Computed values

When the (100) face of Ir₂RhTe₆ (No. 12) (10.0 Å slab) is calculated with HISS, the computed electronic band gap is 0.00 eV.
We ran HSE06 on As₂Bi₅Ga₆In₂Sb (No. 42) and found that its computed electronic band gap is 0.00 eV.
We ran HSE06 on the (110) face of CuGeSr (No. 109) (4.6 Å slab) and found that its computed electronic band gap is 0.00 eV.
When Pd3Tl2S2 (R-3m) is calculated with HSE06, the computed electronic band gap is 0.00 eV.
We ran HSE06 on the (100) surface of MnAu2Ag (I-4m2) (8.0 Å film) and found that its computed electronic band gap is 0.00 eV.
We ran PBEsol+DMFT on Y2RhPd (Fm-3m) and found that its computed electronic band gap is 0.00 eV.
When the (001) face of Ag₈Sn (No. 139) (8.1 Å slab) is calculated with HSE06, the computed electronic band gap is 0.00 eV.
When the (110) face of InMgNiRh (No. 216) (4.4 Å slab) is calculated with r²SCAN+rVV10, the computed electronic band gap is 0.00 eV.
We ran PBEsol on the (110) face of Pb₃S₃Se₂Sn₂ (No. 107) (11.8 Å slab) and found that its computed electronic band gap is 0.75 eV.
When the (112̄0) face of Cd₂S₃TeZn₂ (No. 160) (6.1 Å slab) is calculated with GAM, the computed electronic band gap is 1.86 eV.
When the (101̄0) face of KSbSr (No. 194) (20.0 Å slab) is calculated with r²SCAN, the computed electronic band gap is 0.00 eV.
We ran HSEsol on the (001) face of CaSnZn (No. 62) (11.9 Å slab) and found that its computed electronic band gap is 0.00 eV.
We ran HISS on MnPt₂Zn₈ (No. 71) (remark: not the ground state) and found that its computed electronic band gap is 0.00 eV.
When AsBiCa₄O (No. 63) is calculated with HSE06, the computed electronic band gap is 1.68 eV.
We ran HSE06 on the (100) face of Ni₂PtZr₂ (No. 127) (10.3 Å slab) and found that its computed electronic band gap is 0.00 eV.
We ran PBEsol on CrHf₆PbSn (No. 174) and found that its computed electronic band gap is 0.00 eV.
When Co₂Ni₄Zr (No. 139) is calculated with HISS, the computed electronic band gap is 0.00 eV.
We ran HSE06 on the (010) face of Au₅Pt (No. 65) (17.9 Å slab) and found that its computed electronic band gap is 0.00 eV.
We ran HSE06 on AgFrS (No. 63) and found that its computed electronic band gap is 2.65 eV.
When the (010) face of double perovskite BiLuO₆Sr₂ (11.9 Å slab) is calculated with PBEsol, the computed electronic band gap is 0.91 eV.
In the lab, bulk CW2 (orthorhombic, Pbcn) shows a band gap of 0 eV (metallic, no gap). We ran r²SCAN on the (112̄0) face of CW₂ (No. 162) (10.4 Å slab) and found that its computed electronic band gap is 0.00 eV.
Experiment gives bulk Ni2SnZr (Heusler, Fm-3m) a band gap of 0 eV (a metal, no gap). When the (101̄0) face of Ni₂SnZr (No. 194) (11.0 Å slab) is calculated with HISS, the computed electronic band gap is 0.00 eV.
When the (110) face of AgPt₅ (No. 123) (3.9 Å slab) is calculated with HSE06, the computed electronic band gap is 0.00 eV.
Experimentally, bulk CoLaO3 (rhombohedral distorted perovskite, R-3c) has a band gap of 0.6 eV. We ran r²SCAN on the (001) face of CoLaO₃ (No. 62) (8.1 Å slab) and found that its computed electronic band gap is 0.00 eV.
When the (110) surface of TaRh2Al (P4/mmm) (4.1 Å film) is calculated with HSE03, the computed electronic band gap is 0.00 eV.
When the (11-20) surface of SrPtSb (P-6m2) (4.5 Å film) is calculated with HSE06, the computed electronic band gap is 0.00 eV.
We ran PBEsol+D3(BJ) on the (11-20) surface of Au2Zn3 (P-3m1) (8.6 Å film) and found that its computed electronic band gap is 0.00 eV.
When BaCoO₃ (No. 63) is calculated with HISS, the computed electronic band gap is 3.02 eV.
When Hg₃Te₄Zn (No. 7) is calculated with HSE06, the computed electronic band gap is 0.37 eV.
We ran HSEsol on the (010) face of GaLa₂Ni₂ (No. 15) (11.0 Å slab) and found that its computed electronic band gap is 0.00 eV.
We ran HSE06 on ScZr2Zn6 (P6/mmm) and found that its computed electronic band gap is 0.00 eV.
We ran r²SCAN+SOC on the (100) surface of Zr2WSi2 (P4/mbm) (6.7 Å film) and found that its computed electronic band gap is 0.00 eV.